{"compound": "TaPd", "space_group": "P4/nmm", "system": "+3% biaxial strain in the (001) plane", "method": "PET-OMat-S (machine-learned potential)", "volume per atom [Å3/atom]": 17.2}
{"compound": "tetragonal In2PdNi intermetallic", "space_group": "P4/mmm", "method": "r2SCAN+SOC", "volume per atom [Å3/atom]": 16.4}
{"compound": "RhZn2In", "space_group": "I-4m2", "method": "vdW-DF2", "volume per atom [Å3/atom]": 17.7}
{"compound": "Sc2Ge", "space_group": "P4/nmm", "method": "HSE12s", "volume per atom [Å3/atom]": 20.7}
{"compound": "LaY3Pd4O10", "space_group": "Pm", "system": "+2.4% biaxial strain in the (001) plane", "method": "r²SCAN", "volume per atom [Å3/atom]": 13.1}
{"compound": "orthorhombic BaCuAg intermetallic", "space_group": "Amm2", "method": "PBEsol", "volume per atom [Å3/atom]": 26.0}
{"compound": "tetragonal ordered Mg0.5Zn0.5O", "space_group": "P4/nmm", "method": "r²SCAN", "volume per atom [Å3/atom]": 9.5}
{"compound": "triclinic AgCuCdSnSeS3", "space_group": "P1", "system": "-3% biaxial strain in the (010) plane", "method": "HISS", "volume per atom [Å3/atom]": 23.0}
{"compound": "cubic NaGaH4 (sodium gallium hydride)", "space_group": "F-43m", "method": "r²SCAN", "volume per atom [Å3/atom]": 13.6, "experiment": "NaGaH4 (Cmcm): volume = 13.32 Å³/atom (diffraction)"}
{"compound": "rhombohedral Sc4YAl3N8 (scandium yttrium aluminum nitride)", "space_group": "R3m", "method": "r²SCAN", "volume per atom [Å3/atom]": 10.6}
{"compound": "tetragonal Mg3BN3 (magnesium boron nitride)", "space_group": "P4/mmm", "method": "r²SCAN", "volume per atom [Å3/atom]": 10.6, "experiment": "Mg3BN3 (P63/mmc): volume = 12.46 Å³/atom (diffraction)"}
{"compound": "cubic BaSiF6 (barium hexafluorosilicate)", "space_group": "Fm-3m", "method": "LDA", "volume per atom [Å3/atom]": 18.9, "experiment": "BaSiF6 (R-3m): volume = 13.08 Å³/atom (diffraction)"}
{"compound": "cubic NbRhSb (niobium rhodium antimonide)", "space_group": "F-43m", "method": "r²SCAN", "volume per atom [Å3/atom]": 19.7}
{"compound": "rhombohedral CSi7", "space_group": "R3", "method": "GFN1-xTB (tight binding)", "remark": "doubtful: the cells may differ in a second way, such as a distortion that only some of them made, so their differences needn't come from the stated change", "volume per atom [Å3/atom]": 17.3}
{"compound": "monoclinic Ru2RhAl intermetallic", "space_group": "P2/m", "method": "LDA", "volume per atom [Å3/atom]": 13.3}
{"compound": "monoclinic HgZn3Te3S", "space_group": "Cm", "method": "HSE06", "volume per atom [Å3/atom]": 28.1}
{"compound": "tetragonal Y2Sc2O (yttrium scandium oxide)", "space_group": "P4/mmm", "method": "MACE-MPA-0 (machine-learned potential)", "volume per atom [Å3/atom]": 21.9}
{"compound": "monoclinic Cd3ZnSe3Te", "space_group": "Pm", "system": "-2.4% biaxial strain in the (010) plane", "method": "PBEsol", "volume per atom [Å3/atom]": 27.4}
{"compound": "tetragonal LiBrF4", "space_group": "I-4", "method": "r²SCAN", "volume per atom [Å3/atom]": 15.1}
{"compound": "trigonal Al2B2P3As", "space_group": "P3m1", "method": "HSE06", "volume per atom [Å3/atom]": 16.3}
{"compound": "defect stannite zinc gallium selenide", "method": "r2SCAN+D3(BJ)-ATM", "volume per atom [Å3/atom]": 23.7}
{"compound": "YAsSe4", "space_group": "P-1", "system": "at 0.5 GPa", "method": "r2SCAN+D3(BJ)", "volume per atom [Å3/atom]": 26.9}
{"compound": "Ta3Mo2Rh", "space_group": "P4/mmm", "method": "PBEsol", "volume per atom [Å3/atom]": 16.1}
{"compound": "orthorhombic ordered Sn0.6Si0.4", "space_group": "Imm2", "method": "HSE06", "volume per atom [Å3/atom]": 28.5}
{"compound": "fcc palladium", "system": "+0.75% biaxial strain in the (111) plane", "method": "optB86b-vdW", "volume per atom [Å3/atom]": 15.0, "experiment": "unstrained Pd (Fm-3m): volume = 14.71 Å³/atom (diffraction)"}
{"compound": "orthorhombic B3NP2", "space_group": "Imm2", "method": "PET-OMAD-S (machine-learned potential)", "volume per atom [Å3/atom]": 9.5}
{"compound": "Ta2Nb2GeSi", "space_group": "P4mm", "method": "HSEsol", "volume per atom [Å3/atom]": 16.3}
{"compound": "monoclinic ordered PbSi0.5Ge2.5", "space_group": "Cm", "method": "HSE06", "volume per atom [Å3/atom]": 26.6}
{"compound": "orthorhombic SrPdPt2O6 (strontium palladium platinum oxide)", "space_group": "Cmmm", "method": "SOGGA", "volume per atom [Å3/atom]": 12.1}
{"compound": "trigonal ZrSn2S3Se3", "space_group": "P3m1", "method": "rVV10", "volume per atom [Å3/atom]": 25.1}
{"compound": "orthorhombic Ag2O3 (silver(III) oxide)", "space_group": "Fdd2", "system": "+1.5% uniaxial strain along [001]", "method": "HSE06", "volume per atom [Å3/atom]": 12.8, "experiment": "unstrained Ag2O3 (Fdd2): volume = 12.36 Å³/atom (diffraction)"}
{"compound": "rhombohedral GaPbS (gallium lead sulfide)", "space_group": "R-3m", "method": "rev-vdW-DF2", "volume per atom [Å3/atom]": 25.6}